DFT results

Within DFT (PBEsol), Ca2NbSnO6 (calcium niobium tin oxide) (P4/mmm) is found to have a crystal density of 4.977 g/cm^3, a mean nearest-neighbour distance of 2.166 Å, an a of 4.005 Å, a lattice constant c of 8.066 Å and an average nearest-neighbor distance at the 12-coordinate Ca site of 2.839 Å.
SrYCoO4 (strontium yttrium cobalt oxide) (Cmmm) (Amm2 atomic arrangement with 67% mixed pairs) was studied in DFT (PBEsol), where its crystal density equals 6.088 g/cm^3, its mean nearest-neighbour distance equals 2.016 Å, its a equals 5.270 Å, its b-axis length equals 11.79 Å and its lattice constant c equals 5.258 Å.
zinc-blende Si0.5Ge0.5 was studied in DFT (PBE), where its crystal density equals 3.823 g/cm^3, its mean nearest-neighbour distance equals 2.422 Å, its a equals 5.593 Å and its average nearest-neighbor distance at the 4-coordinate Si site equals 2.422 Å.
Cd2MnZnTe4 (cadmium manganese zinc telluride) (Cm) was studied in DFT (PBE), where its crystal density equals 5.320 g/cm^3, its mean nearest-neighbour distance equals 2.741 Å, its a equals 15.08 Å, its b-axis length equals 4.556 Å, its lattice constant c equals 7.893 Å and its interaxial angle β in the conventional cell equals 99.97 degrees.
Pt3Hg3Ga2 (Pm) was studied in DFT (PBE), where its crystal density equals 13.14 g/cm^3, its mean nearest-neighbour distance equals 2.650 Å, its a equals 5.087 Å, its b-axis length equals 4.024 Å, its lattice constant c equals 8.238 Å and its interaxial angle β in the conventional cell equals 96.24 degrees.
InB2Sb2As (Imm2) was studied in DFT (PBEsol), where its crystal density equals 6.068 g/cm^3, its mean nearest-neighbour distance equals 2.240 Å, its a equals 3.850 Å, its b-axis length equals 11.47 Å, its lattice constant c equals 5.637 Å and its average nearest-neighbor distance at the 4-coordinate B site equals 2.258 Å.
OsPBi (Pmn2_1) was studied in DFT (PBE), where its crystal density equals 12.12 g/cm^3, its mean nearest-neighbour distance equals 2.471 Å, its a equals 3.164 Å, its b-axis length equals 5.763 Å, its lattice constant c equals 6.465 Å and its average nearest-neighbor distance at the 4-coordinate Bi site equals 2.817 Å.
Within DFT (PBE), the Sc-Mn-Sn compound ScMn6Sn6 (P6/mmm) is found to have a crystal density of 7.967 g/cm^3, a mean nearest-neighbour distance of 2.742 Å, an a of 5.407 Å, a lattice constant c of 8.948 Å and an average nearest-neighbor distance at the 20-coordinate Sc site of 3.327 Å. In experiments on ScMn6Sn6 (P6/mmm), a = 5.465, c = 8.961 Å (powder X-ray diffraction).